Computed values

Q: What does r2SCAN+rVV10 give for PdNi2Zn (space group P4/mmm)?
A: The volume is 12 Å³ per atom.

Q: What does PBEsol give for MgZn3STe3 (space group Pmm2)?
A: The volume is 27 Å³ per atom.

Q: What does EAM (force field) give for L10 NiFe (space group P4/mmm)?
A: The volume is 10 Å³ per atom.
As measured, NiFe (P4/mmm) has a volume of 11.49 Å³/atom (diffraction).

Task: estimate the BEEF-vdW result for TaNbW8Mo2 (space group P-1).
Answer: volume 16 Å³ per atom

Q: What does PET-OMat-S (machine-learned potential) give for Ni2Ga2Si (space group P-3m1)?
A: The volume is 13 Å³ per atom.

Task: estimate the PET-OMat-S (machine-learned potential) result for FeGa2Si (space group P63/mmc) (-3.6% biaxial strain in the (0001) plane).
Answer: volume 13 Å³ per atom

Task: estimate the r2SCAN result for Cs2VI3F (space group Immm) (+1% strain applied along the [010] axis).
Answer: volume 37 Å³ per atom

Task: estimate the PBEsol result for Ba2Ag5BiSe5S (space group Cm).
Answer: volume 25 Å³ per atom

Task: estimate the PBEsol result for Co3Sn2Ge2 (space group Immm).
Answer: volume 15 Å³ per atom

Q: What does PBEsol give for RbYSe2 (space group R-3m)?
A: The volume is 30 Å³ per atom.

Q: What does HSE06 give for CsHSe (space group P21/m)?
A: The volume is 35 Å³ per atom.

Q: What does PET-OMAD-S (machine-learned potential) give for Cu2HgPbTe4 (space group I-42m)?
A: The volume is 30 Å³ per atom.